Simulation summary

orthorhombic CoB in Pnma, orthorhombic
functional: PET-OMat-S (machine-learned potential)
average volume per atom: 7.8 Å3/atom
observed: volume 7.86 Å³/atom (diffraction)

BaPdSe2O6 in C2/c
functional: AM05
average volume per atom: 17.1 Å3/atom

orthorhombic Ta2Hf2CN2 in Imm2, orthorhombic
functional: hybrid DFT (HSE06)
average volume per atom: 12.7 Å3/atom

orthorhombic GaAl2MgBa in F222, orthorhombic
functional: hybrid DFT (HSE06)
average volume per atom: 24.7 Å3/atom

tetragonal GaZnMg in I4mm, tetragonal
functional: DFT (PBEsol)
average volume per atom: 17.6 Å3/atom

tetragonal Al2Ca3O6 in I4/mmm, tetragonal, under 6 GPa
functional: rigid-ion Morse (force field)
average volume per atom: 11.1 Å3/atom
observed: Al2Ca3O6 (Pm-3m) at ambient pressure: volume 13.43 Å³/atom (diffraction)

tetragonal SnTaBa2O6 in P4/mmm, tetragonal, -1.5% uniaxial deformation along [110]
functional: DFT (PBEsol)
average volume per atom: 14.3 Å3/atom

hexagonal ordered Zr0.5Ti0.5N in P-6m2, hexagonal
functional: DFT (LDA)
average volume per atom: 10.3 Å3/atom

orthorhombic RhZr in Pnma, orthorhombic
functional: DFT (PBEsol)
average volume per atom: 17.6 Å3/atom
observed: volume 19.66 Å³/atom (diffraction)

tetragonal ZrHf3CN2 in I4mm, tetragonal
functional: SG4
average volume per atom: 13.4 Å3/atom

Mg2W3O8 in P63mc
functional: DFT (r2SCAN)
remark: doubtful: the cells may differ in a second way, such as a distortion that only some of them made, so their differences needn't come from the stated change
average volume per atom: 11.5 Å3/atom

tetragonal Au2RhLa in I4/mmm, tetragonal
functional: PET-OMat-S (machine-learned potential)
average volume per atom: 20.2 Å3/atom

tetragonal AlBAs2 in P-4m2, tetragonal, (001)-plane biaxial strain: -1.5%
functional: PET-MAD-S 1.6 (machine-learned potential)
average volume per atom: 17.7 Å3/atom

In3GaS4Te2 in P1
functional: PET-OMat-S (machine-learned potential)
average volume per atom: 31.1 Å3/atom

Ta2TiSiC4 in P3m1
functional: PET-OMAD-S (machine-learned potential)
average volume per atom: 12.8 Å3/atom

monoclinic Au2SrGeS2Se2 in C2, monoclinic
functional: hybrid DFT (HSE06)
average volume per atom: 26.8 Å3/atom

trigonal HgCd2Se2Te in P3m1, trigonal
functional: Stillinger-Weber (force field)
average volume per atom: 29.6 Å3/atom

monoclinic Zr2HfC2 in C2/m, monoclinic
functional: vdW-DF3-opt1
average volume per atom: 15.2 Å3/atom

trigonal ordered SnS1.5Te0.5 in P-3m1, trigonal, (0001)-plane biaxial strain: +0.5%
functional: rVV10
average volume per atom: 26.3 Å3/atom

CdSc2Zn in P4/mmm
functional: DFT (PBEsol)
average volume per atom: 19.5 Å3/atom

orthorhombic PtSnS4 in Imma, orthorhombic
functional: PET-MAD-S 1.6 (machine-learned potential)
average volume per atom: 22.4 Å3/atom

scheelite WCaO4, (001)-plane biaxial strain: +0.75%
functional: DFT (LDA)
average volume per atom: 12.4 Å3/atom
observed: unstrained WCaO4 (I41/a): volume 13.02 Å³/atom (298 K, diffraction)

trigonal AlGa2P2As in P3m1, trigonal
functional: DFT (PBEsol)
average volume per atom: 21.0 Å3/atom

tetragonal Al3Ru2 in I4/mmm, tetragonal, (110)-plane biaxial strain: -1.5%
functional: hybrid DFT (HSE06)
average volume per atom: 13.1 Å3/atom